DFT results

Formula; Space group; System; expt.; Theory; Remark; Result
SnGeSTe; Pm; neutral sulfur-on-tellurium antisite defect, 32-atom simulation cell; -; DFT (r2SCAN); -; calculated gap between filled and empty levels 0.111 eV
YMn4Si2 (110) surface; Cmmm; 14.7 Å thick layer; -; DFT (LDA); doubtful: it includes the strain energy of another functional's geometry; surface energy 2.8 J/m2
AsSeCl; C2/m; neutral selenium vacancy defect, 36-atom simulation cell; -; r2SCAN+D3(BJ); -; "calculated widest gap near the Fermi level 1.392 eV; calculated gap between filled and empty levels 1.392 eV"
TiV3 (001) surface; Cmcm; 10.5 Å thick layer; -; hybrid DFT (HSE06); -; work function 4.6 eV
KPbP; P63mc; carbon replacing phosphorus, C doping level: 25%; -; MS-PBEl; -; "net spin moment of the cell 0.978 μB; largest spin moment on one atom 0.350 μB"
Y2Fe2Ga; P2/m; -; -; HSEsol; -; density of states within about 0.4 eV of the Fermi level 0.491 states/eV per atom
Sc2In2S; R-3m; neutral oxygen interstitial, 35-atom simulation cell; -; DFT (r2SCAN); -; largest shift of a host atom 0.550 Å
CdHg4Zn3S8; P3m1; -; -; EV93; -; "calculated widest gap near the Fermi level 0.682 eV; calculated gap between filled and empty levels 0.682 eV"
Cs2PbZn2S4 (010) surface; C2/m; 8.1 Å thick layer; -; HSE03+SOC; -; calculated smallest direct gap 2.319 eV
Mn5O8; R-3m; -; Mn5O8 (C2/m): ordered moment = 2.4 μB (for Mn, 9 K, neutron powder diffraction); HSE12s; -; largest spin moment on one atom 4.285 μB
Hf2ZnC; P63/mmc; -; -; DFT (r2SCAN); -; "lattice constant a 3.258 Å; lattice constant c 14.18 Å; density 11.07 g/cm³; mean distance to the nearest neighbour 2.439 Å; shortest distance between two atoms 2.265 Å"
ordered YTe0.5S0.5 (11-20) surface; P63/mmc; 6.0 Å thick layer; -; DFT-PBEsol; -; surface energy 1.0 J/m2
Ti3Sn; Pm-3n; neutral Ti vacancy, 32-atom cell; -; DFT-PBEsol; -; density of states within about 0.4 eV of the Fermi level 1.451 states/eV per atom
wolframite-type MgMoO4; -; -; MgMoO4 (C2/m): volume = 13.23 Å³/atom (293 K, diffraction); DFT-PBEsol; -; volume 11 Å³/atom
HfV8MoW2; P3m1; -; -; DFT (r2SCAN); -; "density 9.958 g/cm³; mean distance to the nearest neighbour 2.604 Å; lattice constant a 5.007 Å; lattice constant c 8.062 Å; mean distance from W to its 16 nearest neighbours 2.950 Å; mean distance from Mo to its 16 nearest neighbours 2.937 Å"
Co2AlSi2 (10-10) surface; P-3m1; 10.1 Å thick layer; -; hybrid DFT (HSE06); -; work function 4.6 eV